Simulation summary

Compound & Symmetry & Case & measured & Theory & Remark & Result \\
\hline
body-centered cubic metallic lithium & - & - & volume 21.63 Å³/atom (293 K, diffraction) & PBE & - & volume per atom 20 Å^3/atom \\
Bi2RuFeO6 & R3 & +2% biaxial strain in the (0001) plane & - & PBEsol & - & out-of-plane strain ε$_{⊥}$ for the (0001) orientation -3.324 % \\
β-MoGe2 & I4/mmm & -0.5% biaxial strain in the (001) plane & unstrained MoGe2 (Pnma): volume 15.65 Å³/atom (diffraction) & PBEsol & - & volume per atom 15 Å^3/atom \\
GaTaSe4 & P2/m & -1.5% uniaxial strain along [001] & - & PBE+D3(BJ) & - & a-axis length 5.882 Å; lattice parameter b 3.544 Å; c-axis lattice parameter 6.409 Å; crystallographic density D$_{x}$ 7.045 g/cm³; average distance from each atom to its closest neighbor 2.557 Å; smallest first-neighbour distance of tantalum 2.579 Å \\
ordered In$_{0.5}$Ga$_{0.5}$AlSe$_{3}$ & Cm & biaxial ε$_{∥}$ = +1.2%, (001) plane & - & HSE06@PBE & - & theoretical lowest direct band-gap energy E$_{dir}$ 2.070 eV \\
tetragonal niobyl phosphate & P4/nmm & - & - & r²SCAN & - & electron effective mass 1.80 m0 \\
cubic MoCo$_{2}$Al intermetallic & Fm$\bar{3}$m & -1.5% uniaxial strain along [001] & - & SevenNet-l3i5 (machine-learned potential) & - & strain-induced change in total energy -0.504 meV atom⁻¹; applied uniaxial stress (σ > 0 for tension) 0.808 GPa \\
monoclinic C1 N3 Ti4 & C2/m & +0.75% biaxial strain in the (001) plane & - & r²SCAN & - & volume per atom 10 Å^3/atom \\
orthorhombic KBiTi$_{2}$O$_{6}$ (potassium bismuth titanium oxide) & Amm2 & at 8 GPa & K0.5Bi0.5TiO3 (alloy, tetragonal, P4mm) at ambient pressure: density 5.77 g/cm³ (ceramic, 298 K, X-ray density, powder XRD Rietveld) & PBEsol & - & a-axis length 7.695 Å; lattice parameter b 5.427 Å; c-axis lattice parameter 5.509 Å; crystallographic density D$_{x}$ 6.348 g/cm³; average distance from each atom to its closest neighbor 1.991 Å; average distance from the Ti site to its 6 nearest neighbors 1.943 Å \\
wurtzite aluminum monophosphide & P6$_{3}$mc & at 1.5 GPa & AlP (F-43m) at ambient pressure: static permittivity 9.8 (compilation) & PBEsol & - & static relative permittivity 11 \\
Sr2MnFeO6 & Fm-3m & at 5 GPa & - & PBE & - & theoretical band-gap energy 0.0 eV \\
Ga4P2AsSb & Cm & - & - & r²SCAN & - & transverse wave speed c$_{T}$ in a polycrystalline solid 3.117 km/s; Θ$_{D}$ (elastic) 362.1 K \\
Li2BaTa2O7 & I4/mmm & -1.5% uniaxial strain along [110] & - & PET-OMat-S (machine-learned potential) & - & volume per atom 12 Å^3/atom \\
4H-ZnS & P63mc & -4.5% biaxial strain in the (0001) plane, other dimensions held & unstrained ZnS (4H, P63mc): band gap 3.85 eV & HSE06@PBE & - & theoretical band-gap energy 3.5 eV \\
hexagonal As1 Ca4 K1 O3 & P$\bar{6}$m2 & -3% biaxial strain in the (10-10) plane, other dimensions held & - & PBEsol & - & reciprocal of the direction-averaged inverse hole effective mass 2.086 m0 \\
cubic Ba$_{2}$ZrHfO$_{6}$ (barium zirconium hafnium oxide) & Fm$\bar{3}$m & - & - & PBEsol & - & formation enthalpy -3.4 eV/atom \\
tetragonal C2 Co5 Si1 & I4/mcm & - & - & PBE & - & formation enthalpy 0.2 eV/atom \\
orthorhombic Ta$_{2}$VO$_{6}$ (tantalum vanadium oxide) & Cmmm & - & - & PBE & - & theoretical band-gap energy 0.0 eV \\
hexagonal Bi2 Br2 Nb1 Sb1 & P$\bar{6}$m2 & - & - & PBE & doubtful: it includes the strain energy of another functional's geometry & formation enthalpy 0.0 eV/atom \\
Sn3Ge3N8 & Pm & -2.25% biaxial strain in the (001) plane & - & HSE06@PBE & - & theoretical band-gap energy 1.9 eV \\
monoclinic ordered Ge$_{0.5}$Si$_{0.5}$O$_{2}$ & C2 & - & - & PBEsol & - & smallest first-neighbour distance of germanium 1.758 Å; longest center-to-vertex distance in the Ge coordination polyhedron 1.773 Å \\
monoclinic Ge1 N2 O1 Si1 & Cm & -1.5% biaxial strain in the (001) plane, other dimensions held & - & HSE03 & - & theoretical lowest direct band-gap energy E$_{dir}$ 5.415 eV \\
orthorhombic Ni$_{5}$AgF$_{12}$ (nickel silver fluoride) & Cmmm & - & - & PBE+U & - & volume per atom 12 Å^3/atom \\
SrMg2N2 & P-3m1 & - & - & PET-MAD-S 1.6 (machine-learned potential) & - & Hill-averaged shear modulus G$_{H}$ 74.47 GPa; Young's modulus (Voigt–Reuss–Hill average) 177.2 GPa; elastic modulus C$_{11}$ 191.2 GPa; elastic modulus C$_{12}$ 44.08 GPa; elastic modulus C$_{13}$ 50.33 GPa; elastic modulus C$_{33}$ 185.6 GPa \\
AgBi2S3Br & P21/m & - & - & PBEsol & - & reciprocal of the direction-averaged inverse hole effective mass 0.526 m0 \\
beta-tritin tetranitride & - & - & - & PET-MAD-S 1.6 (machine-learned potential) & - & min. optical phonon freq. at Γ (imag. as negative) 42.55 cm-1 \\
wurtzite H$_{4}$NF & - & -0.5% biaxial strain in the (0001) plane & unstrained H4NF (solid, P63mc): refractive index 1.315 (at 589 nm, hexagonal) & r²SCAN & - & min. optical phonon freq. at Γ (imag. as negative) 54.31 cm-1; one-third of the trace of the high-frequency dielectric tensor 1.742; orientationally averaged refractive index in the long-wavelength limit 1.320; birefringence (n$_{e}$ − n$_{o}$) 0.002 \\
cubic double perovskite barium bismuth oxide & - & - & - & rev-vdW-DF2 & - & density of states within about 0.2 eV of the Fermi energy 0.075 states/eV per atom \\
tetragonal Ge1 Si2 & I$\bar{4}$m2 & -1% uniaxial strain along [001] & - & PBEsol & - & electron effective mass 0.26 m0 \\
Hf2ZrTiSi4 & Pm & +0.75% shear strain between [010] and [001] & - & PBEsol & - & average distance from each atom to its closest neighbor 2.542 Å; smallest first-neighbour distance of hafnium 2.638 Å; longest center-to-vertex distance in the Hf coordination polyhedron 2.909 Å \\
B1 indium mononitride & - & on the lattice of ZrN & unstrained InN (P63mc): Debye temperature 660 K (298 K) & AM05 & - & Poisson's ratio (Voigt–Reuss–Hill average) 0.279; longitudinal wave speed c$_{L}$ in a polycrystal 6.654 km/s; transverse wave speed c$_{T}$ in a polycrystalline solid 3.682 km/s; Θ$_{D}$ (elastic) 536.9 K \\
murdochite-type Ni$_{6}$MnO$_{8}$ & Fm$\bar{3}$m & -1.5% uniaxial strain along [110] & - & PBE & not the ground state & crystallographic density D$_{x}$ 6.038 g/cm³; average distance from each atom to its closest neighbor 2.006 Å; smallest first-neighbour distance of nickel 2.085 Å; longest center-to-vertex distance in the Ni coordination polyhedron 2.123 Å; average transverse strain 0.518 % \\